{"formula": "SnS", "sg": "Pnma", "case": "(010) surface, 6.0 Å film", "xc": "DFT-PBE", "CBM depth below vacuum [eV]": 4.2, "observed": "SnS (Pnma): electron affinity 3.65 eV (single crystal, 300 K, XPS and IPES)"}
{"formula": "InAl2P3(010) slab", "sg": "Imm2", "case": "17.8 Å film", "xc": "DFT-HSE06", "CBM depth below vacuum [eV]": 4.3}
{"formula": "Pt3Cu(110) slab", "sg": "Pmmm", "case": "6.8 Å film", "xc": "MEAM (force field)", "surface formation energy [J/m²]": 1.7}
{"formula": "NaLiMg2F6", "sg": "Amm2", "xc": "DFT-PBEsol", "heat of formation [eV/atom]": -3.2}
{"formula": "Ga6Te2SSe3", "case": "2D slab", "xc": "PET-MAD-S 1.6 (machine-learned potential)", "remark": "doubtful: the cell and its end members may not have kept one structure", "ΔE_mix vs. isostructural 2D Ga2TeSe and 2D Ga2SSe [meV/atom]": -7.626}
{"formula": "Al3As2Sb", "sg": "I-4m2", "xc": "DFT-PBEsol", "elastic stiffness constant C44 [GPa]": 44.71}
{"formula": "TaNbO5", "sg": "Pmn21", "case": "(100) surface, 5.7 Å film", "xc": "DFT (LDA)", "surface formation energy [J/m²]": 0.9}
{"formula": "Na2Zn3Te4", "sg": "P-43m", "case": "neutral Na interstitial, 36-atom cell, from the pure elements", "xc": "DFT-PBEsol", "remark": "doubtful: the cells may differ in a second way, such as a distortion that only some of them made, so their differences needn't come from the stated change", "defect formation energy [eV]": -0.9}
{"formula": "VCrSe2", "sg": "P-3m1", "xc": "vdW-DF-cx", "remark": "not the ground state", "DOS near E_F (about ±0.2 eV) [states/eV per atom]": 0.924, "average Fermi velocity [10⁵ m/s]": 2.436, "spin polarization near the Fermi level [%]": 51.41, "largest local magnetic moment (spin contribution) [Bohr magnetons]": 3.037}
{"formula": "ErTlSeTe", "sg": "R3m", "xc": "DFT-PBE", "magnetization M [Bohr magnetons per atom]": 0.7}
{"formula": "ZrO2", "sg": "P42/nmc", "case": "(100) surface, 9.1 Å film", "xc": "DFT-HSE06", "valence band maximum below the vacuum level [eV]": 6.0}
{"formula": "Ni2GeSi", "sg": "Pmm2", "xc": "DFT-PBEsol", "a-axis lattice constant [angstrom]": 3.175, "lattice parameter b [angstrom]": 3.218, "c-axis lattice parameter [angstrom]": 4.731, "mass density [g/cc]": 7.493, "average nearest-neighbor distance [angstrom]": 2.333, "minimum atomic pair distance r_min [angstrom]": 2.305}
{"formula": "InGaS3", "sg": "R3c", "case": "(11-20) surface, 6.4 Å film", "xc": "DFT-r2SCAN", "valence band maximum below the vacuum level [eV]": 6.5}
{"formula": "BiSbSeTe2", "sg": "P2/m", "case": "2D slab, 2 layers", "xc": "DFT-HSE06", "calculated E_g^dir [eV]": 0.753}
{"formula": "Bi2NbVO8", "sg": "I-4m2", "case": "(100) surface, 11.1 Å film", "xc": "LDA+U", "remark": "doubtful: it includes the strain energy of another functional's geometry", "surface formation energy [J/m²]": 0.5}
{"formula": "zinc-blende InSb", "sg": "F-43m", "xc": "LAK", "cell volume per atom [A^3/atom]": 38, "observed": "volume 33.85 Å³/atom (diffraction)"}